Task: estimate the DFT-HSE06 result for Ta3Rh5 (space group Cmmm) (-1.6% biaxial strain in the (001) plane).
Answer: calculated electronic band gap 0.00 eV

Task: estimate the r2SCAN+D3(BJ) result for tungstenite (WS2) (space group P6_3/mmc) (-4.5% uniaxial strain along [1-100]) (remark: without LO-TO splitting).
Answer: highest optical phonon frequency at Γ 452 cm-1
In the lab, WS2 (P63/mmc) shows a highest zone-centre phonon of 438 cm⁻¹ (at 300 K, by infrared reflectance, on a pressed pellet).

Q: What does DFT-r2SCAN give for Hg2SeS (space group C2/m)?
A: The average volume per atom is 25.0 Å³ per atom.

Task: estimate the evGW0@r2SCAN result for MgO (space group Fm-3m).
Answer: calculated electronic band gap 8.19 eV
In experiments on it, the band gap is 7.8 eV (magnesia).

Task: estimate the DFT-PBEsol result for SnGe7Si4 (space group P1) (-0.8% biaxial strain in the (001) plane) (remark: without LO-TO splitting).
Answer: highest optical phonon frequency at Γ 467 cm-1

Task: estimate the r2SCAN+rVV10 result for AgZn2Al (space group Pmmn).
Answer: ΔHf 0.01 eV per atom

Task: estimate the PET-OMat-S (machine-learned potential) result for LuScCS (space group R3m).
Answer: G_VRH 86.03 GPa, polycrystalline Young's modulus (Hill) 206.9 GPa, elastic stiffness c11 233.3 GPa, elastic stiffness c12 60.66 GPa, elastic stiffness c13 58.10 GPa and elastic stiffness c33 223.0 GPa

Q: What does DFT-PBEsol give for LaTi2InC (space group P4/mmm) (on the lattice of LaTi2AlC)?
A: The net magnetization is 0.09 Bohr magnetons per atom.

Task: estimate the DFT-PBEsol result for Mg2SnSiN4 (space group I-42m) (at 20 GPa).
Answer: calculated electronic band gap 1.93 eV

Task: estimate the PET-OMat-S (machine-learned potential) result for In5AlP4As2 (space group P3m1).
Answer: elastic stiffness c44 26.83 GPa, Voigt-Reuss-Hill Poisson ratio ν_VRH 0.275, estimated Vickers hardness (empirical correlation) 4.590 GPa, longitudinal wave speed cL in a polycrystal 4.625 km s⁻¹, shear sound speed (polycrystalline) 2.577 km s⁻¹ and θD^el 286.7 K

Q: What does BLYP give for Sr2LuAsO6 (space group Fm-3m)?
A: The mean electronic dielectric constant ε∞ is 4.174, the mean long-wavelength refractive index is 2.043 and the birefringence n∥ − n⊥ relative to the optic axis is 0.000.

Task: estimate the DFT-PBEsol result for MoPt3 (space group P6_3/mmc).
Answer: ΔHf -0.26 eV per atom

Task: estimate the DFT-r2SCAN result for RuN2 (space group Pnnm).
Answer: lowest optical-branch frequency at the BZ center (negative for an imaginary mode) 187.5 cm-1

Q: What does DFT-PBEsol give for Mg3IrAu2 (space group P4/mmm)?
A: The lowest optical-branch frequency at the BZ center (negative for an imaginary mode) is 61.38 cm-1.

Q: What does DFT (LDA) give for Cd2SnS3 (space group P-3m1) (remark: without LO-TO splitting)?
A: The highest optical phonon frequency at Γ is 259 cm-1.

Q: What does DFT-PBEsol give for Ta3Mo5 (space group Im-3m)?
A: The lowest optical-branch frequency at the BZ center (negative for an imaginary mode) is 141.2 cm-1, the total EPC strength λ is 0.236 and the 300 K electron mean free path is 19.07 nm.

Task: estimate the DFT-r2SCAN result for In5P4Sb (space group Cm) (+3% uniaxial strain along [100]).
Answer: strain energy 7.377 meV atom⁻¹ and stress along the uniaxial loading direction (positive for tension) 2.872 GPa

Task: estimate the EAM (force field) result for WPd2Ag (space group P4/mmm).
Answer: G_VRH 32.99 GPa, polycrystalline Young's modulus (Hill) 91.09 GPa, elastic stiffness c11 204.4 GPa, elastic stiffness c12 74.34 GPa, elastic stiffness c13 109.3 GPa and elastic stiffness c33 153.1 GPa

Task: estimate the DFT-PBEsol result for MgZn3SSe3 (space group Pmm2).
Answer: mean electronic dielectric constant ε∞ 6.362 and mean long-wavelength refractive index 2.522

Task: estimate the DFT-HSE06 result for D019 WCo3 (+3% biaxial strain in the (10-10) plane) (remark: doubtful: the cell isn't fully relaxed).
Answer: calculated electronic band gap 0.00 eV

Task: estimate the vdW-DF-C09 result for SrCaSb (space group I4/mmm) (at 2 GPa).
Answer: average volume per atom 31.7 Å³ per atom

Task: estimate the DFT (LDA) result for Hg5Se4Te (space group R3m).
Answer: average volume per atom 29.4 Å³ per atom

Task: estimate the MACE-MPA-0 (machine-learned potential) result for SrZnOTe (space group P63mc).
Answer: G_VRH 20.44 GPa, polycrystalline Young's modulus (Hill) 52.78 GPa, elastic stiffness c11 82.51 GPa, elastic stiffness c12 33.72 GPa, elastic stiffness c13 22.82 GPa and elastic stiffness c33 62.29 GPa

Q: What does DFT-r2SCAN give for Zr4NiCu (space group Cmmm)?
A: The average volume per atom is 18.9 Å³ per atom.

Task: estimate the DFT-r2SCAN result for c-BP (+3% shear strain between [110] and [001]) (remark: without LO-TO splitting).
Answer: highest optical phonon frequency at Γ 836 cm-1
Experiment gives unstrained BP (zinc blende, F-43m) a highest zone-centre phonon of 794 cm⁻¹ (300 K, Raman scattering).

Q: What does SCAN0 give for frankdicksonite (BaF2) (started as fluorite)?
A: The calculated min. direct gap is 9.881 eV.
Measurements on it find a smallest direct gap of 11.0 eV (fluorite, single crystal, Γ15-Γ1 interband transition, above exciton peak, reflection spectra).

Task: estimate the DFT-r2SCAN result for ZrTiCo2Cu2In2 (space group P-4m2) (-1.6% biaxial strain in the (110) plane).
Answer: lattice constant a 4.391 Å, lattice parameter c 6.147 Å, crystallographic density Dx 8.603 g/cm3, mean NN distance 2.653 Å, shortest In nearest-neighbour distance 2.625 Å and longest center-to-vertex distance in the In coordination polyhedron 3.163 Å

Q: What does DFT-PBEsol give for In2GaAl3N6 (space group P31m) (remark: without LO-TO splitting)?
A: The highest optical phonon frequency at Γ is 708 cm-1.

Task: estimate the r2SCAN+SOC result for Nb2PtAl3 (space group Cmmm).
Answer: calculated electronic band gap 0.00 eV

Q: What does SG4 give for HfTiSi4 (space group C2/m)?
A: The average volume per atom is 14.8 Å³ per atom.

Q: What does DFT-HSE06 give for NaGaTe2 (space group I-42d)?
A: The crystallographic density Dx is 4.223 g/cm3, the mean NN distance is 2.748 Å, the lattice constant a is 7.102 Å, the lattice parameter c is 10.85 Å and the mean Na–neighbor distance (4 nearest neighbors) is 3.115 Å.

Q: What does PET-MAD-S 1.6+D3(BJ) (machine-learned potential) give for InSiS3 (space group C2/m)?
A: The G_VRH is 16.28 GPa, the polycrystalline Young's modulus (Hill) is 42.39 GPa and the Voigt-Reuss-Hill Poisson ratio ν_VRH is 0.302.